Au2Cu3 (C2/m) / EAM (force field) / elastic Debye temperature: 188.6 K
C5H6N4S (P2_1) / r2SCAN+D3(BJ) / hole mass (harmonic mean over directions): 3.673 m_e
NiIr2Se4 (C2/m) / GGA-PBEsol / volume: 17.7 Å³ per atom
Ag (silver) / SevenNet-l3i5 (machine-learned potential) / bulk modulus: 93 GPa [measured: bulk modulus 103.8 GPa (300 K, adiabatic)]
RuPt2AgAl4 (R-3m) / MACE-MPA-0 (machine-learned potential) (remark: without LO-TO splitting) / highest zone-center phonon frequency: 282 cm⁻¹
TaW2Co (Fm-3m) / PET-OMat-S (machine-learned potential) (remark: not the ground state; without LO-TO splitting) / highest zone-center phonon frequency: 199 cm⁻¹
Ni5Ag3 (Fmmm), ε_[100] = -3.6%, uniaxial / r²SCAN / longest distance from Ni to its first shell of neighbours: 2.878 Å / mean transverse strain: 1.309 %
CsNa2VO4 (I-42m) / WC / computed band gap: 3.57 eV
LiNbRhTl (F-43m) / sX-LDA / mean electron effective mass: 2.02 electron masses
MgIn2Ga (I-4m2) / r²SCAN / lattice constant a: 4.419 Å / lattice constant c: 9.125 Å / density: 6.031 g/cm³ / mean distance to the nearest neighbour: 3.125 Å
MgCd2Te3 (C2), under +4.5% shear between [100] and [010] / optB88-vdW / computed band gap: 0.74 eV
Sr4Ga3Ge (Pmm2) / SevenNet-0 (machine-learned potential) / formation energy: -0.51 eV per atom
Pb3CGe2 (Imm2), under an applied pressure of 6 GPa / GGA-PBEsol / density of states within about 0.2 eV of the Fermi level: 0.144 states/eV per atom
SnSe, sheet, +3% biaxial strain in its plane / WC / ionization potential: 4.60 eV
Ti5Al2C3 (R-3m), +1% uniaxial strain along [11-20] / r²SCAN / volume: 13.2 Å³ per atom
Ti8AgPdZn2 (I4/mmm), ε_[001] = +0.5%, uniaxial / HSE / density of states within about 0.4 eV of the Fermi level: 0.432 states/eV per atom
Mg4Hg3S6Se (R3m) / GGA-PBEsol / computed band gap: 0.57 eV
C6H12O6Re2S2 (P-1), at 2 GPa / DD-PBE0 / computed band gap: 4.17 eV
C4H20B4Cl2N2O6 (P-1) / rVV10 (remark: doubtful) / hole mass (harmonic mean over directions): 6.936 m_e
ZrTa2Mo2C5 (C2/m), ε_biax = +2% in the (100) plane / r²SCAN / lattice constant a: 10.46 Å / lattice constant b: 3.220 Å / lattice constant c: 8.016 Å / density: 10.04 g/cm³ / mean distance to the nearest neighbour: 2.158 Å / shortest distance from Zr to its first shell of neighbours: 2.287 Å
MnOsSi2 (P2_1) / PET-OMat-S (machine-learned potential) / volume: 12.7 Å³ per atom
VTiTaB3 (Imm2) / PET-OMat-S (machine-learned potential) / formation energy: -0.48 eV per atom
Pb2SSe (R-3m) / PET-OMat-S (machine-learned potential) / volume: 28.5 Å³ per atom
Bi3SbSe3 (P2_1/m) / TPSS (remark: doubtful: it includes the strain energy of another functional's geometry) / formation energy: -0.25 eV per atom
VNiSi3 (P2/m), at the lattice parameters of HfNiSi3 / GGA-PBEsol / density of states within about 0.2 eV of the Fermi level: 0.578 states/eV per atom / spin polarisation near the Fermi level: 56.92 % / largest spin moment on one atom: 1.350 μB
Ge13SiC2 (Cm), -2% uniaxial strain along [001] / r²SCAN / longest distance from Si to its first shell of neighbours: 2.411 Å / mean transverse strain: 0.380 %
PtCuNi2Al4 (Amm2) / r²SCAN / formation energy: -0.67 eV per atom
ScSb2 (P4/nmm) / GGA-PBEsol / bulk modulus: 73 GPa
Nb6FePd (Pm-3) / BEEF-vdW / volume: 17.0 Å³ per atom
Mo2Sb3 (R-3c) / GGA-PBEsol / volume: 22.3 Å³ per atom
CuNi2In (I-4m2) / PBEsol+DMFT / largest lasting moment of a d shell in the paramagnet: 0.127 μB / largest instantaneous moment of a d shell: 0.973 μB / mass enhancement of the quasiparticles: 1.493
CdSnBi2 (Fm-3m) / r²SCAN / density of states within about 0.2 eV of the Fermi level: 0.542 states/eV per atom / mean Fermi velocity: 9.107 10⁵ m/s